Li2Si2O5 (space group Ccc2) was studied in SevenNet-l3i5 (machine-learned potential), where its formation energy from the elements equals -2.63 eV/atom. Measurements on it find a formation enthalpy of -602.5 kcal/mol (298 K, crystalline, from the elements).
Within PBE+U, Ga3CoMgO7 (space group Cmme) is found to have a formation energy from the elements of -1.80 eV/atom.
AlIrPtAs (space group Pmn21) was studied in PBE, where its formation energy from the elements equals -0.53 eV/atom.
Co4InBi (space group P-6m2) was studied in SCAN (remark: doubtful: it includes the strain energy of another functional's geometry), where its formation energy from the elements equals 0.52 eV/atom.
Ti2Hf2CN3 (space group R-3m) was studied in optB88-vdW (remark: doubtful: it includes the strain energy of another functional's geometry), where its formation energy from the elements equals -1.78 eV/atom.
TiPSe3 (space group R-3) was studied in r2SCAN (remark: doubtful: it includes the strain energy of another functional's geometry), where its formation energy from the elements equals -0.63 eV/atom.
EuRhBC (space group P41) was studied in PBE+U, where its formation energy from the elements equals -0.12 eV/atom.
klockmannite CuSe (space group P63/mmc) was studied in LDA, where its formation energy from the elements equals -0.09 eV/atom. Measurements on it find a formation enthalpy of -39.6 kJ/mol (at 298 K, by calorimetry).
Within r2SCAN+rVV10, Cd3SSe2 (space group I4/mmm) (remark: doubtful: it includes the strain energy of another functional's geometry) is found to have a formation energy from the elements of -0.68 eV/atom.
Within PBEsol, CdAuSi (space group Fmmm) is found to have a formation energy from the elements of 0.13 eV/atom.
Within PBE, Al2Ta3Ti3C4 (space group P3m1) is found to have a formation energy from the elements of -0.74 eV/atom.
Within vdW-DF, TaTiCSi (space group R3m) (remark: doubtful: it includes the strain energy of another functional's geometry) is found to have a formation energy from the elements of -0.56 eV/atom.
Within SCAN, PbCsCl2Br perovskite (space group P4/mmm) (remark: doubtful: it includes the strain energy of another functional's geometry) is found to have a formation energy from the elements of -1.67 eV/atom.
TiZr2SiO8 (space group I-4m2) was studied in PBE, where its formation energy from the elements equals -3.16 eV/atom.
Sn3SSeTe (space group Imm2) was studied in PBE, where its formation energy from the elements equals -0.34 eV/atom.
ordered Hg0.5Cd0.5Te (space group Ima2) was studied in rev-vdW-DF2, where its formation energy from the elements equals -0.34 eV/atom.